Measurements on C6H4ClNO2 (P-1) find a = 3.741, b = 5.761, c = 14.737 Å (single crystal, 90 K, single-crystal X-ray diffraction, on the paper's own axes).
Task: estimate the HSE06+D3 result for C$_{6}$H$_{4}$ClNO$_{2}$ (#2) (P = 1.5 GPa).
Answer: lattice constant a 3.634 Å, lattice constant b 5.607 Å, lattice constant c 14.35 Å, density 1.834 g/cm³, mean distance to the nearest neighbour 1.194 Å and shortest distance from C to its first shell of neighbours 1.079 Å

Q: What does r²SCAN give for Hf$_{2}$InTe$_{4}$ (#10) (uniaxial strain ε = +2% along [010])?
A: The lattice constant a is 6.908 Å, the lattice constant b is 4.075 Å, the lattice constant c is 8.514 Å, the density is 6.806 g/cm³, the mean distance to the nearest neighbour is 2.968 Å and the shortest distance from In to its first shell of neighbours is 3.383 Å.

Q: What does HSE give for Mg7S2Se2Te3 (R3m)?
A: The lattice constant a is 4.290 Å, the lattice constant c is 74.09 Å, the density is 3.269 g/cm³, the mean distance to the nearest neighbour is 2.576 Å, the shortest distance from Se to its first shell of neighbours is 2.572 Å and the longest distance from Se to its first shell of neighbours is 2.606 Å.

Q: What does GGA-PBEsol give for Dy$_{2}$CuGa (#123) (uniaxial strain ε = -1.5% along [001]) (remark: not the ground state)?
A: The lattice constant a is 3.471 Å, the lattice constant c is 6.950 Å, the density is 9.087 g/cm³, the mean distance to the nearest neighbour is 2.989 Å, the shortest distance from Cu to its first shell of neighbours is 2.971 Å and the longest distance from Cu to its first shell of neighbours is 2.971 Å.

Task: estimate the GGA-PBEsol result for KSmSe2 (R-3m).
Answer: lattice constant a 4.272 Å, lattice constant c 22.47 Å, density 4.873 g/cm³ and mean distance to the nearest neighbour 3.010 Å

Task: estimate the r²SCAN result for YbPt (#221) (remark: doubtful).
Answer: lattice constant a 3.440 Å and mean distance to the nearest neighbour 2.979 Å

Q: What does r²SCAN give for V$_{6}$TeSe (#143) (P = 3 GPa)?
A: The lattice constant a is 6.752 Å, the lattice constant c is 8.265 Å, the density is 7.818 g/cm³, the mean distance to the nearest neighbour is 2.443 Å, the shortest distance from V to its first shell of neighbours is 2.360 Å and the longest distance from V to its first shell of neighbours is 3.048 Å.

When Ne (fcc, Fm-3m) at ambient pressure is measured, the density is 1.51 g/cm³ (4 K).
Q: What does HSE06+D3 give for Ne (#225) (P = 4.5 GPa) (remark: doubtful: two programs disagree under rVV10)?
A: The lattice constant a is 3.756 Å, the density is 2.530 g/cm³, the mean distance to the nearest neighbour is 2.656 Å and the mean distance from the Ne site to its 12 nearest neighbours is 2.656 Å.

Q: What does HSE give for Ag$_{2}$SnS$_{2}$Te (#36) (uniaxial strain ε = +1% along [100])?
A: The lattice constant a is 12.63 Å, the lattice constant b is 7.399 Å, the lattice constant c is 7.093 Å, the density is 5.271 g/cm³, the mean distance to the nearest neighbour is 2.511 Å and the shortest distance from S to its first shell of neighbours is 2.380 Å.

Q: What does GGA-PBEsol give for ZrTi$_{2}$NiSi$_{4}$ (#6) (-1.2% (001) biaxial strain)?
A: The lattice constant a is 4.873 Å, the lattice constant b is 3.668 Å, the lattice constant c is 6.814 Å, the density is 4.945 g/cm³, the mean distance to the nearest neighbour is 2.400 Å and the shortest distance from Si to its first shell of neighbours is 2.220 Å.

In experiments on MoP2 (Cmc21), a = 3.13, b = 11.12 Å (single crystal, single-crystal X-ray diffraction, on the paper's own axes).
Q: What does r²SCAN give for MoP$_{2}$ (#36)?
A: The lattice constant a is 3.162 Å, the lattice constant b is 11.20 Å, the lattice constant c is 5.002 Å, the density is 5.923 g/cm³, the mean distance to the nearest neighbour is 2.267 Å and the shortest distance from P to its first shell of neighbours is 2.160 Å.

Q: What does r²SCAN give for Ba$_{2}$AuCuAs$_{2}$ (#187) (P = 4 GPa)?
A: The lattice constant a is 4.405 Å, the lattice constant c is 8.882 Å, the density is 7.621 g/cm³, the mean distance to the nearest neighbour is 2.815 Å, the shortest distance from Ba to its first shell of neighbours is 3.357 Å and the longest distance from Ba to its first shell of neighbours is 3.395 Å.

When MgSiN2 (Pna21) is measured, the density is 3.12 g/cm³ (X-ray density, X-ray powder diffraction).
Q: What does GGA-PBEsol give for chalcopyrite MgSiN$_{2}$ (#122)?
A: The lattice constant a is 4.609 Å, the lattice constant c is 7.994 Å, the density is 3.146 g/cm³, the mean distance to the nearest neighbour is 1.840 Å, the shortest distance from Si to its first shell of neighbours is 1.754 Å and the longest distance from Si to its first shell of neighbours is 1.754 Å.

Measurements on ZrNiGe (Pnma) find a = 6.553, b = 3.883, c = 7.36 Å (quoted from experiment, on the paper's own axes).
Q: What does r²SCAN give for ZrNiGe (#62)?
A: The lattice constant a is 6.560 Å, the lattice constant b is 3.878 Å, the lattice constant c is 7.330 Å, the density is 7.927 g/cm³, the mean distance to the nearest neighbour is 2.520 Å and the shortest distance from Zr to its first shell of neighbours is 2.751 Å.

Measurements on Li3LaAs2 (P-3m1) find a = 4.357 Å (single crystal, single-crystal X-ray diffraction).
Task: estimate the r²SCAN result for Li3LaAs2 (P-3m1).
Answer: lattice constant a 4.339 Å, lattice constant c 7.057 Å, density 4.466 g/cm³ and mean distance to the nearest neighbour 2.702 Å

Task: estimate the r²SCAN result for Y3GaSe4S2 (P1) (+3.6% biaxial strain in the (001) plane).
Answer: lattice constant a 6.894 Å, lattice constant b 9.059 Å, lattice constant c 8.573 Å, density 4.561 g/cm³, mean distance to the nearest neighbour 2.570 Å and shortest distance from Ga to its first shell of neighbours 2.304 Å

Task: estimate the r²SCAN result for ZrTiTa$_{2}$N$_{4}$ (#25) (+2% (001) biaxial strain).
Answer: lattice constant a 3.066 Å, lattice constant b 5.571 Å, lattice constant c 5.174 Å, density 10.47 g/cm³, mean distance to the nearest neighbour 2.199 Å and shortest distance from Ti to its first shell of neighbours 2.232 Å

Q: What does HSE give for Pb$_{4}$CdTe$_{5}$ (#139) (-1% (001) biaxial strain)?
A: The lattice constant a is 4.521 Å, the lattice constant c is 32.02 Å, the density is 8.012 g/cm³, the mean distance to the nearest neighbour is 3.121 Å, the shortest distance from Cd to its first shell of neighbours is 3.013 Å and the longest distance from Cd to its first shell of neighbours is 3.197 Å.

Task: estimate the r²SCAN result for Pt6ZnSb (P4/mmm) (-1.2% biaxial strain in the (001) plane).
Answer: lattice constant a 3.920 Å, lattice constant c 8.083 Å, density 18.15 g/cm³, mean distance to the nearest neighbour 2.761 Å, shortest distance from Zn to its first shell of neighbours 2.757 Å and longest distance from Zn to its first shell of neighbours 2.772 Å

Task: estimate the r²SCAN result for NbW3Mo (Fmm2).
Answer: lattice constant a 3.184 Å, lattice constant b 4.508 Å, lattice constant c 22.63 Å, density 15.14 g/cm³, mean distance to the nearest neighbour 2.735 Å and shortest distance from Mo to its first shell of neighbours 2.726 Å

Measurements on Cl2 (solid, Cmce) at ambient pressure find a density of 2.03 g/cm³ (solid state).
Task: estimate the HSE06+D3 result for Cl (#61) (P = 8 GPa).
Answer: lattice constant a 6.456 Å, lattice constant b 6.301 Å, lattice constant c 8.042 Å, density 2.879 g/cm³, mean distance to the nearest neighbour 1.960 Å and shortest distance from Cl to its first shell of neighbours 1.960 Å

Q: What does r²SCAN give for AgCr$_{4}$MnSe$_{8}$ (#216)?
A: The lattice constant a is 10.66 Å, the density is 5.503 g/cm³ and the mean distance to the nearest neighbour is 2.510 Å.

Q: What does r2SCAN+rVV10 give for Ge$_{3}$Cl$_{2}$Br$_{4}$ (#164) (+1.2% (0001) biaxial strain)?
A: The lattice constant a is 4.000 Å, the lattice constant c is 18.30 Å, the density is 3.985 g/cm³, the mean distance to the nearest neighbour is 2.762 Å, the shortest distance from Ge to its first shell of neighbours is 2.695 Å and the longest distance from Ge to its first shell of neighbours is 2.818 Å.

Q: What does GGA-PBEsol give for HfTi$_{3}$Si$_{2}$C$_{6}$ (#156) (uniaxial strain ε = +2.4% along [11$\bar{2}$0])?
A: The lattice constant a is 3.276 Å, the lattice constant c is 16.02 Å, the density is 4.947 g/cm³, the mean distance to the nearest neighbour is 1.967 Å, the shortest distance from Si to its first shell of neighbours is 1.857 Å and the longest distance from Si to its first shell of neighbours is 1.991 Å.